First-principles data

Formula & Space group & Case & Method & Remark & Result & observed \\
\hline
La2MgPb & Fm-3m & - & OFR2 & doubtful: it includes the strain energy of another functional's geometry & E$_f$ -0.42 eV/atom & - \\
Cs$_3$Rb$_3$TeSe$_5$ & No. 157 & superlattice, 1/1 stacking & r2SCAN meta-GGA & - & strong optical absorption onset E$_{onset}$ at 10 μm⁻¹ 3.340 eV; 589 nm reflectivity 12.21 %; refractive index at 589 nm 2.074; extinction coefficient κ (λ = 589 nm) 0.019; refractive index at 193 nm 1.265; extinction coefficient κ (λ = 193 nm) 1.105 & - \\
ZnSiSb2 & I-42d & - & PET-OMat-S (machine-learned potential) & - & bulk modulus K 50 GPa & - \\
SrMg$_2$AsP & No. 67 & superlattice, 2/2 stacking & r2SCAN meta-GGA & - & electron effective mass m* 0.29 mₑ & - \\
ZnCd5SeSTe4 & P3m1 & 1 + 1 superlattice & r2SCAN meta-GGA & - & average volume per atom 31.3 Å3/atom & - \\
Ti$_4$CN & No. 119 & superlattice, 1/1 stacking & GFN1-xTB (tight binding) & - & average volume per atom 12.5 Å3/atom & - \\
Mn$_2$CoSn intermetallic & No. 216 & - & DFT-LDA & doubtful & net magnetic moment μ 0.75 μB/atom & saturation moment per atom = 0.745 μB (polycrystal, 5 K, SQUID) \\
CdHgZn$_4$Se$_2$Te$_4$ & No. 21 & superlattice, 2/2 stacking & r2SCAN+SOC & doubtful: it includes the strain energy of another functional's geometry & E$_f$ -0.41 eV/atom & - \\
Mn$_2$Cu$_5$Ni$_5$ intermetallic & No. 25 & superlattice, 1/1 stacking & r2SCAN meta-GGA & not the ground state & average distance d$_{avg}$ from Ni to the 12 nearest atoms 2.528 Å & - \\
Ag$_2$SnAsSe$_2$S$_2$ & No. 1 & superlattice, 1/1 stacking & HSE06 hybrid DFT & - & calculated E$_g$ 0.00 eV & - \\
chromium molybdenum boride (CrMoB) & No. 125 & superlattice, 2/2 stacking & r2SCAN meta-GGA & - & average volume per atom 10.7 Å3/atom & - \\
K6OS2 & P-3m1 & - & HSE06+BSE & - & lowest direct exciton binding energy 0.809 eV; energy of the lowest optically active exciton 2.256 eV & - \\
MnSeS & No. 156 & superlattice, 3/3 stacking & mBEEF & - & calculated E$_g$ 0.00 eV & - \\
VRu$_2$Zn intermetallic & No. 225 & - & GGA-PBEsol & - & density of states N(E) averaged over approximately E$_F$ ± 0.4 eV 0.821 states/eV per atom & - \\
Bi2O3 & P-3m1 & - & SevenNet-0 (machine-learned potential) & - & arithmetic mean of the Voigt and Reuss shear moduli 23.10 GPa; isotropic Young's modulus in the Voigt–Reuss–Hill (VRH) scheme 64.79 GPa; elastic stiffness constant C$_{11}$ 156.4 GPa; elastic stiffness constant C$_{12}$ 105.7 GPa; elastic stiffness constant C$_{13}$ 86.60 GPa; elastic stiffness constant C$_{33}$ 135.6 GPa & Bi2O3 (β (tetragonal)): Young's modulus = 90 GPa (490 nm film on fused quartz, (021) oriented, nanoindentation) \\
lanthanum silver oxide (LaAgO$_2$) & No. 13 & - & HSE06 hybrid DFT & - & average distance d$_{avg}$ from Ag to the 2 nearest atoms 2.102 Å & - \\